DFT results

[DFT (r2SCAN)] monoclinic ordered In0.8Al0.2Sb in Cm, no. 8: lattice constant a = 7.932 Å, lattice constant b = 22.89 Å, lattice constant c = 4.583 Å, density = 5.354 g/cm³, mean distance to the nearest neighbour = 2.771 Å, mean distance from Al to its 4 nearest neighbours = 2.700 Å
[DFT (LDA)] rhombohedral cadmium metastannate (0001) surface, slab thickness = 19.7 Å: ionization energy = 6.67 eV
[PET-MAD-S 1.6 (machine-learned potential)] monoclinic AlBNAs (010) surface in Cm, no. 8, slab thickness = 5.3 Å: surface energy = 0.49 J/m2
[DFT-PBEsol] rhombohedral Ga6As5Sb in R3, no. 146, Si_As (site 3 of 3), doped with 10% silicon: theoretical gap between filled and empty levels = 0.000 eV
[DFT (r2SCAN)] rhombohedral aluminum carbide in R-3m, no. 166, V_Al^× (site 2 of 2), C-rich limit, 28-atom supercell (remark: doubtful: it includes the strain energy of another functional's geometry): formation energy = 4.47 eV
[SCAN] hexagonal Ta3WN4 in P-6m2, no. 187: density of states within about 0.4 eV of the Fermi level = 0.232 states/eV per atom
[DFT (r2SCAN)] tetragonal HfSnO4 (101) surface in I4_1/amd, no. 141, slab thickness = 9.7 Å: theoretical smallest direct gap = 2.620 eV
[DFT (r2SCAN)] hexagonal Hf5Zr in P-6m2, no. 187: theoretical band gap = 0.00 eV
[GFN1-xTB (tight binding)] cubic GeC7 in P-43m, no. 215: volume = 7.1 Å³/atom
[WC] cubic NbNiSi (110) surface in F-43m, no. 216, slab thickness = 4.0 Å: density of states within about 0.2 eV of the Fermi level = 1.172 states/eV per atom
[DFT-PBEsol] monoclinic Ga2Al3P2As3 (010) surface in Cm, no. 8, slab thickness = 4.0 Å: mean distance to the nearest neighbour = 2.334 Å, distance between the film's outermost nuclei = 2.640 Å, shortest distance between two atoms = 2.282 Å
[DFT-PBE] ordered Ga0.5Al0.5N, (11-20)-oriented film, thickness: approx. 8 Å: electron affinity = 3.64 eV
[PBE+D3] cubic MgAg2Al (110) surface in Fm-3m, no. 225, slab thickness = 6.9 Å: density of states within about 0.2 eV of the Fermi level = 0.341 states/eV per atom
[DFT (LDA)] FeCo2 in P-3m1: density of states within about 0.2 eV of the Fermi level = 1.583 states/eV per atom, mean Fermi velocity = 2.415 10⁵ m/s, spin polarisation near the Fermi level = -15.27 %, largest spin moment on one atom = 1.919 μB
[DFT (r2SCAN)] trigonal TiMoCN in P3m1, no. 156, Si_C (site 2 of 2), 1/8 substitution: lattice constant a = 2.956 Å, lattice constant c = 11.20 Å, mean distance from the doped site to its 6 nearest neighbours = 2.386 Å, change in volume per atom = 3.604 %
[DFT-PBE] A15 Ta3Sb, Si_Sb, 1/8 substitution: substitution energy = -0.62 eV
[DFT-PBE] hexagonal cadmium sulfide: volume = 26.0 Å³/atom; vs experiment: volume = 25.12 Å³/atom (diffraction)
[DFT-PBE] tetragonal ordered AlSb0.5As0.5 in P-4m2, no. 115, V_As^×, supercell size: 32 atoms (remark: doubtful): net spin moment of the cell = 0.410 μB, largest spin moment on one atom = 0.015 μB
[DFT-PBEsol] CdO in F-43m, (110) surface, 7.2 Å film: electron affinity = 5.19 eV
[PET-OMat-S (machine-learned potential)] W3Cr2MoN6 in R3: volume = 9.5 Å³/atom
[PET-OMAD-S (machine-learned potential)] tetragonal Cd2HgTe3 in I-4m2, no. 119, V_Hg^×, 30 atoms per supercell, pure elements as reference: formation energy = 1.61 eV
[HSE06@PBE] monoclinic PbSb2O3S3 in Cm, no. 8, V_Sb^×, supercell size: 27 atoms: theoretical gap between filled and empty levels = 1.107 eV, net spin moment of the cell = 1 μB, largest spin moment on one atom = 0.240 μB
[DFT-PBEsol] InGa4AlSb6 in P3m1: lattice constant a = 4.379 Å, lattice constant c = 21.50 Å
[DFT-PBE] trigonal ordered Sn0.125Si0.375Ge0.5 in P3m1, no. 156, Al_Si (next to 3 Ge and 1 Si), 1/12 substitution: lattice constant a = 4.056 Å, lattice constant c = 13.46 Å, mean distance from the doped site to its 4 nearest neighbours = 2.463 Å, change in volume per atom = 0.437 %
[MACE-MPA-0+D3(BJ) (machine-learned potential)] ScGaAlN3 in P3m1, (11-20) surface, 6.4 Å film: surface energy = 1.82 J/m2
[PET-OMat-S+D3(BJ) (machine-learned potential)] monoclinic TaNbAsP in Pc, no. 7, Mo_Nb, 1/8 substitution: substitution energy = 0.96 eV
[DFT (r2SCAN)] B1 scandium monosulfide: density of states within about 0.2 eV of the Fermi level = 0.488 states/eV per atom, mean Fermi velocity = 7.807 10⁵ m/s
[r2SCAN+rVV10] delta-NbNi3 (100) surface, slab thickness = 6.3 Å: work function = 4.82 eV
[DFT (r2SCAN)] trigonal InScO3 (11-20) surface in P3m1, no. 156, slab thickness = 8.4 Å: theoretical smallest direct gap = 2.705 eV
[r2SCAN+rVV10] rhombohedral InBP2 (11-20) surface in R3m, no. 160, slab thickness = 5.4 Å: theoretical smallest direct gap = 0.546 eV
[DFT (LDA)] orthorhombic NbIrSi in Pnma, no. 62 (remark: doubtful: it includes the strain energy of another functional's geometry): formation energy = -0.90 eV/atom
[DFT-PBE] CuAl, (110)-oriented film, approximately 10 Å thick, with Sn on the outermost Al sites: mean distance to the nearest neighbour = 2.592 Å, height between the outermost atoms = 9.104 Å, distance from a replaced site to the nearest atom of the rest of the film = 2.739 Å